Calculated properties

HSE gives Li2Ga7 (No. 8) a calculated smallest direct gap of 0.89 eV.
HSE gives CuIn2AsS2 (Cm) a calculated smallest direct gap of 0.84 eV.
HSE predicts that MnSn2O6 (No. 136) has a calculated smallest direct gap of 3.04 eV, a calculated density of 6.50 g cm⁻³ and an energy relative to competing phases of 42 meV atom⁻¹.
r2SCAN0 gives Sr3GeO5 (No. 140) a calculated smallest direct gap of 5.70 eV, a calculated density of 5.27 g cm⁻³ and an energy relative to competing phases of 24 meV atom⁻¹.
HSE gives Ga3VO7 (No. 160) a calculated smallest direct gap of 5.02 eV.
HSE predicts that Zn2SnS4 (No. 82) has a calculated smallest direct gap of 2.63 eV, a calculated E_gap with SO coupling of 2.60 eV, a calculated density of 3.94 g cm⁻³ and an energy relative to competing phases of 40 meV atom⁻¹.
HSE predicts that (NO2)PtF6 (No. 65) has a calculated smallest direct gap of 1.37 eV.
HSE gives TbHI2 (No. 160) (remark: 4f levels left out) a calculated smallest direct gap of 4.07 eV.
HSE gives Ca6TeS5 (No. 12) a calculated smallest direct gap of 3.47 eV, a calculated E_gap with SO coupling of 2.87 eV, a calculated density of 2.97 g cm⁻³ and an energy relative to competing phases of 40 meV atom⁻¹.
HSE gives TlBaVO4 (No. 62) a calculated smallest direct gap of 4.90 eV and a calculated E_gap with SO coupling of 4.54 eV.
r2SCAN+rVV10 predicts that Cu2CdSiTe2Se2 (No. 5) has a calculated smallest direct gap of 0.73 eV.
As measured, ZrNiSn (F-43m) has a smallest direct gap of 1.0 eV (half-Heusler, single crystal, optical reflectivity with Kramers-Kronig analysis) and a density of 7.81 g/cm³ (MgAgAs type, X-ray density, X-ray powder diffraction). HSE gives half-Heusler ZrNiSn (F-43m) a calculated smallest direct gap of 1.23 eV, a calculated density of 7.88 g cm⁻³ and an energy relative to competing phases of -190 meV atom⁻¹.
HSE gives MgVO3 (No. 63) a calculated smallest direct gap of 4.14 eV.
HSE predicts that La2ZrS5 (No. 62) has a calculated smallest direct gap of 1.87 eV.
HSE predicts that SrTeO4 (No. 14) has a calculated smallest direct gap of 4.39 eV.
HSE predicts that CaCdSeS (P3m1) has a calculated smallest direct gap of 1.70 eV and a calculated E_gap with SO coupling of 1.66 eV.
In experiments on BaIn2Sb4 (Pnma), the band gap is 0.1 eV (approximate). HSE gives BaIn2Sb4 (Pnma) a calculated smallest direct gap of 0.65 eV and a calculated E_gap with SO coupling of 0.49 eV.
Experimentally, In0.5Ga0.5P (alloy, F-43m) has a band gap of 1.9 eV (295 K). HSE gives CuAu-ordered In0.5Ga0.5P (No. 115) a calculated smallest direct gap of 1.75 eV, a calculated density of 4.46 g cm⁻³ and an energy relative to competing phases of 28 meV atom⁻¹.
HSE predicts that NaAcS2 (No. 166) has a calculated smallest direct gap of 4.01 eV.
HSE predicts that cristobalite-type BAsO4 has a calculated smallest direct gap of 7.30 eV and a calculated E_gap with SO coupling of 6.86 eV.
HSE predicts that SrAgTeF (P4/nmm) has a calculated smallest direct gap of 2.22 eV.
HSE predicts that Mg3CdO4 (Pmn21) has a calculated smallest direct gap of 3.86 eV, a calculated density of 4.04 g cm⁻³ and an energy relative to competing phases of 76 meV atom⁻¹.
HSE predicts that ZnSiAsP (No. 24) has a calculated smallest direct gap of 1.86 eV.
HSE gives TlCuThSe3 (No. 63) a calculated smallest direct gap of 2.51 eV and a calculated E_gap with SO coupling of 2.39 eV.
HSE predicts that Mn2Mo3O8 (P63mc) has a calculated smallest direct gap of 2.46 eV and a calculated E_gap with SO coupling of 2.41 eV.
In experiments on NaH3Se2O6 (P21/c), the optical gap is 4.95 eV (α, single crystal, 293 K, optical absorption edge). HSE gives NaH3Se2O6 (No. 14) a calculated smallest direct gap of 5.76 eV.
HSE gives CaGe4O9 (C2) a calculated smallest direct gap of 5.24 eV and a calculated E_gap with SO coupling of 5.24 eV.
As measured, BiB3O6 (C2) has a band gap of 4.55 eV (single crystal). HSE predicts that α-BiB3O6 (No. 5) has a calculated smallest direct gap of 5.85 eV and a calculated E_gap with SO coupling of 4.85 eV.
HSE gives fergusonite LuNbO4 a calculated smallest direct gap of 5.32 eV and a calculated E_gap with SO coupling of 5.23 eV.
HSE06+D3 predicts that LiGaW2O8 (P2/c) has a calculated smallest direct gap of 4.87 eV, a calculated density of 7.59 g cm⁻³ and an energy relative to competing phases of 6 meV atom⁻¹.
HSE predicts that Na6PdF8 (No. 225) has a calculated smallest direct gap of 4.09 eV, a calculated density of 3.23 g cm⁻³ and an energy relative to competing phases of 25 meV atom⁻¹.
r2SCANh predicts that gamma-Bi2Sn2O7 has a calculated smallest direct gap of 4.19 eV, a calculated density of 8.58 g cm⁻³ and an energy relative to competing phases of 27 meV atom⁻¹.